First-principles data

We ran PET-MAD-S 1.6+D3(BJ) (machine-learned potential) on SiH in P-3m1 ((0001)-plane biaxial strain: -3%, cell clamped out of plane) (remark: without LO-TO splitting) and found that its highest optical phonon frequency at Γ is 2209 cm-1. We ran PET-OMAD-S (machine-learned potential) on a sheet of Ga2SeS (+3% biaxial strain in its plane) (remark: without LO-TO splitting) and found that its highest optical phonon frequency at Γ is 317 cm-1. When Al2GaScN4 in P2/m is calculated with PET-MAD-S 1.6 (machine-learned potential) (remark: without LO-TO splitting), the highest optical phonon frequency at Γ is 755 cm-1. We ran GGA-PBE on ferroelectric TaLiO3 (+2.4% biaxial strain parallel to (0001)) (remark: without LO-TO splitting) and found that its highest optical phonon frequency at Γ is 878 cm-1. We ran vdW-DF-cx on ZrHfSe4 in C2/m (under +6.75% shear between [010] and [001]) (remark: without LO-TO splitting) and found that its highest optical phonon frequency at Γ is 240 cm-1. In experiments on Si0.5Ge0.5 (diamond-type random alloy, Fd-3m), the highest zone-centre phonon is 490 cm⁻¹ (film, 300 K, Raman scattering). When SiGe in Pmma ((010)-plane biaxial strain: -3%, cell clamped out of plane) is calculated with PET-OMAD-S (machine-learned potential) (remark: without LO-TO splitting), the highest optical phonon frequency at Γ is 521 cm-1. When Ti2HfPb3O9 in Cm is calculated with SevenNet-l3i5+D3(BJ) (machine-learned potential) (remark: without LO-TO splitting), the highest optical phonon frequency at Γ is 794 cm-1. We ran rev-vdW-DF2 on MoSi2-type AlAu2 (remark: without LO-TO splitting) and found that its highest optical phonon frequency at Γ is 191 cm-1. When SnC3Si in R3m is calculated with PET-MAD-S 1.6 (machine-learned potential) (remark: without LO-TO splitting), the highest optical phonon frequency at Γ is 1130 cm-1. We ran r2SCAN meta-GGA on Zn8S5Se3 in P3m1 (remark: without LO-TO splitting) and found that its highest optical phonon frequency at Γ is 337 cm-1. Experiment gives unstrained MgS (Fm-3m) a highest zone-centre phonon of 240 cm⁻¹ (infrared spectroscopy). We ran GGA-PBEsol on MgS in P63mc (-1.5% biaxial strain parallel to (11-20)) (remark: without LO-TO splitting) and found that its highest optical phonon frequency at Γ is 396 cm-1. We ran GFN1-xTB (tight binding) on Ga2PAs in P3m1 (under +1.5% shear between [11-20] and [1-100]) (remark: without LO-TO splitting) and found that its highest optical phonon frequency at Γ is 301 cm-1. When α-PbCsI3 in Pm-3m (at 4 GPa) is calculated with PET-MAD-S 1.6+D3(BJ) (machine-learned potential) (remark: without LO-TO splitting), the highest optical phonon frequency at Γ is 145 cm-1. We ran PET-OMat-S (machine-learned potential) on MoTi2GeSi5 in Cm (remark: without LO-TO splitting) and found that its highest optical phonon frequency at Γ is 364 cm-1. When Mn3Ru3Sn2 in P4mm is calculated with PET-OMat-S (machine-learned potential) (remark: without LO-TO splitting), the highest optical phonon frequency at Γ is 234 cm-1. As measured, TiBaO3 (P4mm) at ambient pressure has a highest zone-centre phonon of 519 cm⁻¹ (polycrystal, Raman). We ran rigid-ion Morse (force field) on tetragonal perovskite TiBaO3 (at 8 GPa) (remark: without LO-TO splitting) and found that its highest optical phonon frequency at Γ is 684 cm-1. When CrBiO3 in R32 (under uniaxial strain of -1% in the [0001] direction) is calculated with GGA-PBEsol (remark: without LO-TO splitting), the highest optical phonon frequency at Γ is 602 cm-1. We ran GGA-PBE on CSi3 in P-4m2 (at 6 GPa) (remark: without LO-TO splitting) and found that its highest optical phonon frequency at Γ is 642 cm-1. When a 2D sheet of NbSe2 (isotropic in-plane strain of -0.75%) is calculated with r2SCAN meta-GGA (remark: without LO-TO splitting), the highest optical phonon frequency at Γ is 300 cm-1. We ran MACE-MPA-0 (machine-learned potential) on MoSnN2Br2 in P-6m2 (remark: without LO-TO splitting) and found that its highest optical phonon frequency at Γ is 570 cm-1. We ran SevenNet-0 (machine-learned potential) on Cu2AgPt in P2/m (remark: without LO-TO splitting) and found that its highest optical phonon frequency at Γ is 223 cm-1. When TiHfS4 in P-4m2 is calculated with MACE-MPA-0 (machine-learned potential) (remark: without LO-TO splitting), the highest optical phonon frequency at Γ is 329 cm-1. When MnTiMg2O6 in P4/mmm is calculated with SevenNet-l3i5 (machine-learned potential) (remark: not the ground state; without LO-TO splitting), the highest optical phonon frequency at Γ is 780 cm-1. When MgGeSSe in R3m is calculated with PET-OMat-S (machine-learned potential) (remark: without LO-TO splitting), the highest optical phonon frequency at Γ is 255 cm-1.